First-principles data

α-manganese(II) sulfide (Fm-3m, cubic) by vdW-DF-cx (remark: in its own antiferromagnetic order) => total magnetic moment per atom 0.0 μ_B/atom
lutetia (Ia-3, cubic) by optB88-vdW => ΔHf -3.8 eV atom⁻¹; vs experimental value: formation enthalpy -1877 kJ/mol, or -3.891 eV/atom (powder, 298.15 K, assessed combustion calorimetry)
iron pyroborate (P-1, triclinic) by LAK (remark: in its own antiferromagnetic order) => total magnetic moment per atom 0.0 μ_B/atom
B2 RhSc (Pm-3m, cubic) by HSE06+D3 => ΔHf -1.3 eV atom⁻¹; vs experimental value: formation enthalpy -0.9794 eV/atom (powder, direct synthesis calorimetry)
spinel tin(IV) nitride by B3LYP => incompressibility 174 GPa; vs experimental value: bulk modulus 158 GPa (powder, high-pressure X-ray diffraction in argon)
Si2ON2 (Cmc21) by SCAN => incompressibility 138 GPa
SZO (Pnma, orthorhombic), single point on the r2SCAN geometry by G0W0 and the Bethe-Salpeter equation, for the lowest exciton, which may be dark or indirect => theoretical optical band gap 5.33 eV
Th2Cu3K3S7 (Cmcm, orthorhombic) by r2SCAN0 => theoretical bandgap 3.3 eV; vs experimental value: optical gap 2.49 eV (at an unstated temperature, by optical spectroscopy)
baghdadite (ZrCa3Si2O9) by B3LYP => ΔHf -3.4 eV atom⁻¹
rhombohedral cesium germanium trichloride (R3m, rhombohedral) by r2SCAN => unit-cell parameter a 7.707 Å, cell length c 9.517 Å
copper iron selenide (P-42m, tetragonal) by r2SCAN => energy required to separate the solid into free neutral atoms 3.79 eV atom⁻¹
cubic sodium chlorate by HSE06 => ΔHf -0.6 eV atom⁻¹; vs experimental value: formation enthalpy -365.8 kJ/mol, or -0.7583 eV/atom (cubic)
SnGa4S7 (Pc, monoclinic), single point on the r2SCAN geometry by HSE06 with spin-orbit coupling => theoretical bandgap 3.2 eV; vs experimental value: band gap 3.1 eV (monoclinic)
MoCeO4Cl (Pc, monoclinic) by r2SCAN+D4 => unit-cell parameter a 9.536 Å, b-axis length 5.806 Å, cell length c 7.879 Å, angle between the a and c axes 90.04 deg
NiYGe3 (Cmmm, orthorhombic) by r2SCAN+D4 => cell volume per atom 18 Å³/atom
orthorhombic Ba2SiO4 (Pnma) by PBEsol => theoretical smallest direct band-gap energy Eg,dir 4.88 eV
grossular (Al2Ca3Si3O12) by BEEF-vdW => theoretical bandgap 5.2 eV
D022 Ni3V by optB86b-vdW => cell volume per atom 11 Å³/atom; vs experimental value: volume 11.31 Å³/atom (diffraction)
rock-salt LiBr (Fm-3m) by BEEF-vdW => incompressibility 27 GPa; vs experimental value: bulk modulus 23.8 GPa
Sn2K2S5 (C2/c, monoclinic) by rVV10 => unit-cell parameter a 11.228 Å, b-axis length 7.724 Å, cell length c 11.728 Å, angle between the a and c axes 107.77 deg
CrB (Cmcm) by r2SCAN-L => total magnetic moment per atom 0.0 μ_B/atom
Pb5S2I6 (C2/m, monoclinic) by HSE06 => cell volume per atom 38 Å³/atom; vs experimental value: volume 35.26 Å³/atom (diffraction)
Au3Tm (Pmmn, orthorhombic) by HSE06 => unit-cell parameter a 4.969 Å, b-axis length 6.121 Å, cell length c 5.068 Å; vs experimental value: a = 5.068, b = 6.03, c = 4.93 Å (diffraction, on the paper's own axes)
rock-salt RbBr (Fm-3m) by PBE => zone-center transverse-optic mode frequency ωTO 76.1 cm-1; vs experimental value: zone-centre TO phonon 89.7 cm⁻¹
γ-cuprous bromide by r2SCAN-L => cell volume per atom 23 Å³/atom; vs experimental value: volume 23.03 Å³/atom (diffraction)
indium(III) hydroxide (R-3, rhombohedral) by r2SCAN0 => cell volume per atom 9 Å³/atom
ZrCl3 (P63/mcm) by PBE0 => theoretical bandgap 1.9 eV
portlandite slaked lime by optB86b-vdW, Reuss's bound, as under hydrostatic pressure => incompressibility 35 GPa; vs experimental value: bulk modulus 33 GPa
celestine (strontium sulfate) by r2SCAN+rVV10 => C33 138 GPa, C44 7.0 GPa, C66 29.8 GPa
chalcopyrite copper iron sulfide by r2SCAN0 => theoretical smallest direct band-gap energy Eg,dir 2.74 eV; vs experimental value: CuFeS2 (I-42d): smallest direct gap 0.76 eV (film, spectroscopic ellipsometry)
MnNa2Ge2Se6 (I4/mcm, tetragonal) by BLYP => ΔHf -0.6 eV atom⁻¹
CoSn-type PbRh by HSE06 => ΔHf -0.3 eV atom⁻¹; vs experimental value: formation enthalpy -33 kJ/mol (high-temperature direct synthesis calorimetry)